Q: What does sX-LDA give for monoclinic Mg2Ge2PBi2As (space group C2) (remark: doubtful: the gap is so narrow that the bands may be crossed or inverted)?
A: The calculated electronic band gap is 0.06 eV.

Q: What does PBEsol+D3(BJ) give for SnPbSe4O12 (space group P-1)?
A: The volume per atom is 15.0 Å3/atom.

Task: estimate the r2SCAN+SOC result for tetragonal Mg2YFe2 (space group I4/mmm).
Answer: calculated electronic band gap 0.00 eV

Q: What does DFT-PBEsol give for monoclinic MnGa2S2O2 (space group C2) (remark: not the ground state; doubtful: two programs disagree under PBEsol)?
A: The maximum site-projected spin moment is 4.020 Bohr magnetons.

Q: What does DFT-HSE06 give for tetragonal ScAu4 (space group I4/m) (+2.4% strain along [110], no Poisson relaxation)?
A: The calculated electronic band gap is 0.00 eV.

Q: What does r2SCAN+rVV10 give for monoclinic Ag2In4Ni2BiSb3 (space group C2)?
A: The DOS near EF (about ±0.4 eV) is 0.436 states/eV per atom.

Q: What does PBEsol+D3(BJ) give for hexagonal AgCuAl2O4 (space group P-6m2) (remark: doubtful)?
A: The harmonic average of the effective mass of holes over crystal directions is 1.945 m_e.

Task: estimate the DFT-PBEsol result for monoclinic magnesium metavanadate (space group C2/m) (uniaxial strain ε = -2.4% along [100]) (remark: doubtful: a label or description may not fit the structure that was computed).
Answer: unit cell dimension a 9.656 angstrom, unit-cell parameter b 3.486 angstrom, c-axis lattice parameter 6.985 angstrom, mass per unit volume 3.183 g/cm³, avg. NN distance rNN 1.734 angstrom and shortest Mg nearest-neighbour distance 2.020 angstrom
Experiment gives MgV2O6 (C2/m) a = 9.279, b = 3.502, c = 6.731 Å (powder, X-ray diffraction, on the paper's own axes).

Q: What does DFT (LDA) give for monoclinic TiVS4 (space group P2/m)?
A: The DOS near EF (about ±0.2 eV) is 0.687 states/eV per atom, the DOS spin polarization near EF is 22.02 % and the maximum site-projected spin moment is 0.385 Bohr magnetons.

Q: What does DFT-r2SCAN give for tetragonal Rb2CaCl2Br2 (space group I4/mmm) (remark: without LO-TO splitting)?
A: The highest Γ-point phonon frequency is 298 cm⁻¹.

Q: What does DFT-r2SCAN give for Co2Pt2CuAl (space group P4mm)?
A: The enthalpy of formation is -0.21 eV atom⁻¹.

Task: estimate the PET-MAD-S 1.6+D3(BJ) (machine-learned potential) result for VRhSn (space group F-43m) (on the lattice of TaRhSn).
Answer: lowest zone-center optical phonon frequency (negative if imaginary) 171.0 cm⁻¹

Q: What does DFT-HSE06 give for NaLi3Sn2O6 (space group P1) (remark: doubtful: it includes the strain energy of another functional's geometry)?
A: The energy relative to the composition-weighted average of Na2SnO3 and Li2SnO3 in their C2/c forms is 20.01 meV per atom.

Q: What does r2SCAN+rVV10 give for monoclinic MgAg2Al2 (space group C2/m) (under 4.5 GPa)?
A: The DOS near EF (about ±0.2 eV) is 0.230 states/eV per atom.

Q: What does DFT-PBEsol give for tetragonal Cd3Pt4Ag (space group I4/mmm) (remark: without LO-TO splitting)?
A: The highest Γ-point phonon frequency is 182 cm⁻¹.

Task: estimate the DFT-r2SCAN result for hexagonal LaInSi (space group P63/mmc).
Answer: DOS near EF (about ±0.2 eV) 0.278 states/eV per atom